Compound	Symmetry	Case	Functional	Remark	Cell volume per atom [Å3/atom]	observed
Sr₂TiPtO₆	I4/m	-	HSE06	-	12.0	-
C₅H₇N₃O₃	P2₁/c	external pressure of 6 GPa	optB88-vdW	-	7.4	C5H7N3O3 (P21/c) at ambient pressure: volume 9.42 Å³/atom (90 K, diffraction)
In3GaTe2S2	F222	at 4.5 GPa	r2SCAN	doubtful: the k-mesh, or the interpolation on it, may be too coarse	25.0	-
BaSrSc₄O₈	P-31m	-	MACE-MPA-0 (machine-learned potential)	-	17.2	-